{"compound": "trigonal Fr6Te2SeS", "space_group": "No. 143", "method": "TM", "theoretical minimum direct energy gap [eV]": 1.630}
{"compound": "monoclinic Sr5AsP7", "space_group": "No. 8", "method": "evGW0@r2SCAN", "theoretical minimum direct energy gap [eV]": 2.118}
{"compound": "TlScF6", "space_group": "R-3", "system": "at 10 GPa", "method": "HISS", "theoretical minimum direct energy gap [eV]": 7.619}
{"compound": "MoO3-II", "space_group": "P21/m", "system": "+0.75% uniaxial strain along [001]", "method": "LDA", "theoretical minimum direct energy gap [eV]": 2.774, "measured": "MoO3 (orthorhombic alpha-MoO3, Pnma): smallest direct gap = 3.2 eV (nanostructure, diffuse reflectance spectroscopy)"}
{"compound": "cubic TiMg6O8", "space_group": "No. 225", "system": "uniaxial strain ∥ [001]: -0.75%", "method": "DSH", "theoretical minimum direct energy gap [eV]": 7.760}
{"compound": "rhombohedral AuBiTe2", "space_group": "No. 166", "method": "r2SCAN0", "theoretical minimum direct energy gap [eV]": 2.341}
{"compound": "LuVO4", "space_group": "Cmcm", "method": "DD-r2SCANH", "theoretical minimum direct energy gap [eV]": 6.028, "measured": "LuVO4 (I41/amd): optical gap = 3.76 eV (at an unstated temperature, by optical absorption, on a single crystal)"}
{"compound": "β-gallium(III) oxide", "space_group": "No. 12", "system": "+2% biaxial strain parallel to (001)", "method": "r²SCAN", "theoretical minimum direct energy gap [eV]": 2.725, "measured": "unstrained Ga2O3 (β, C2/m): smallest direct gap = 4.9 eV (ARPES)"}